DFT results

At the vdW-DF2 level, zircon-type VGdO<sub>4</sub> shows a maximum spin magnetic moment on a single atom of 6.762 μ_B.
According to MS-B86bl, V<sub>3</sub>MgO<sub>4</sub>F<sub>4</sub> (#6) has a maximum spin magnetic moment on a single atom of 1.795 μ_B.
At the DFT-r2SCAN level, ZnCe<sub>2</sub>BaS<sub>5</sub> (#140) shows a maximum spin magnetic moment on a single atom of 0.970 μ_B.
At the HSEsol level, a sheet of CoMn<sub>2</sub>O<sub>6</sub> (#12) (2 layers thick) (remark: not the ground state) shows a maximum spin magnetic moment on a single atom of 2.805 μ_B.
At the DFT-r2SCAN level, P substituting for O (3-fold site) in GdNbO4 (C2/c) (1 in 16) shows a maximum spin magnetic moment on a single atom of 6.786 μ_B.
At the DFT-r2SCAN level, the MnCu<sub>2</sub>SiS<sub>4</sub>(100) surface (#121) (5.3 Å thick film) shows a maximum spin magnetic moment on a single atom of 4.138 μ_B.
According to r²SCAN+rVV10, MnKF<sub>4</sub> (#14) has a maximum spin magnetic moment on a single atom of 3.411 μ_B. As measured, MnKF4 (P21/c) has an ordered moment of 2.83 μB (for Mn, 1.5 K, neutron powder diffraction).
At the AM05 level, Zr2CoPt3Si4 (P-4m2) (remark: doubtful) shows a maximum spin magnetic moment on a single atom of 0.001 μ_B.
At the DFT-r2SCAN level, RuMn<sub>2</sub>C<sub>6</sub>N<sub>6</sub> (#162) shows a maximum spin magnetic moment on a single atom of 4.392 μ_B.
According to MS1, CrCuO<sub>2</sub> (#63) has a maximum spin magnetic moment on a single atom of 2.784 μ_B. Measurements on CrCuO2 (R-3m) find an ordered moment of 2.8 μB (single crystal, for Cr, 5 K, neutron diffraction).
According to r²SCAN+rVV10, the (0001) surface of MgCoO3 (R-3) (9.0 Å film) has a maximum spin magnetic moment on a single atom of 0.688 μ_B.
According to optPBE-vdW, GaFeCsF<sub>6</sub> (#149) has a maximum spin magnetic moment on a single atom of 3.650 μ_B.
At the optB86b-vdW+SOC level, Rb3CrH6 (Fm-3m) shows a maximum spin magnetic moment on a single atom of 2.915 μ_B and a magnitude of the largest atomic orbital magnetic moment of 0.017 μ_B.
According to DFT-r2SCAN, GdH<sub>2</sub>O<sub>2</sub>Cl (#11) has a maximum spin magnetic moment on a single atom of 6.946 μ_B.
At the DFT-HSE06 level, osmium on the ruthenium site (Os<sub>Ru</sub>) in pyrochlore Ru<sub>2</sub>Ca<sub>2</sub>O<sub>7</sub> (1 of 8 replaced) shows a maximum spin magnetic moment on a single atom of 1.769 μ_B.
At the r²SCAN+D3(BJ)-ATM level, selenium on the bromine site (Se<sub>Br</sub>) in CaRbBrI<sub>2</sub> (#11) (1 of 6 replaced) (remark: doubtful: the result may have an error that comes from the set-up or the analysis) shows a maximum spin magnetic moment on a single atom of 0.686 μ_B.
At the PBE0 level, neutral lead on the zinc site (Pb<sub>Zn</sub>) in SnPbZn<sub>2</sub>Rb<sub>4</sub> (#38) (32 atoms per supercell) shows a maximum spin magnetic moment on a single atom of 0.146 μ_B.
According to TASK, LiHFeAsO<sub>5</sub> (#2) (remark: not the ground state) has a maximum spin magnetic moment on a single atom of 4.325 μ_B.
At the HSE12s level, inverse trirutile V<sub>2</sub>WO<sub>6</sub> shows a maximum spin magnetic moment on a single atom of 1.656 μ_B. In the lab, it shows an ordered moment of 0.9 μB (for V, neutron powder diffraction).
According to DFT-HSE06, Co3AsO8 (R-3m) has a maximum spin magnetic moment on a single atom of 0.432 μ_B.
According to DFT-r2SCAN, the MnCaCsCl<sub>6</sub>(100) surface (#5) (6.9 Å thick film) has a maximum spin magnetic moment on a single atom of 3.669 μ_B.
According to DFT (LDA), a (001) film of FeF<sub>2</sub> (thickness t ≈ 10 Å) (remark: not the ground state) has a maximum spin magnetic moment on a single atom of 3.650 μ_B.
According to DFT-PBEsol, the (11-20) surface of LiUO3 (R3c) (10.8 Å film) has a maximum spin magnetic moment on a single atom of 0.863 μ_B.
At the LDA+U level, a sheet of Ca2MnBr6 (C2/m) (2 layers) shows a maximum spin magnetic moment on a single atom of 4.603 μ_B.